{"compound": "Ba2CuO3", "space_group": "Immm", "system": "+1% uniaxial strain along [001], other dimensions held", "method": "PET-MAD-S 1.6 (machine-learned potential)", "lowest zone-centre optic mode frequency (negative when imaginary) [cm⁻¹]": 91.59}
{"compound": "Cs4Au2BiSb", "space_group": "Amm2", "method": "PBEsol", "remark": "doubtful", "relative permittivity εr (electronic contribution, averaged over directions)": 7.890, "isotropically averaged refractive index n(λ → ∞)": 2.809}
{"compound": "ordered In0.5Ga0.5P", "space_group": "P3m1", "system": "-2.25% uniaxial strain along [1-100]", "method": "DSH", "calculated band gap [eV]": 1.50, "observed": "unstrained In0.5Ga0.5P (alloy, F-43m): band gap 1.9 eV (295 K)"}
{"compound": "Ga3In2AgS4Se4", "space_group": "P2", "method": "r2SCAN", "hole effective mass mh* harmonically averaged over directions [m_e]": 0.846, "maximum phonon frequency at Γ (simulation cell) [cm⁻¹]": 341.7, "ΔH_mix relative to AgIn5S4Se4 (P-42m) and AgGa5S4Se4 (P-42m) [meV per atom]": 10.31}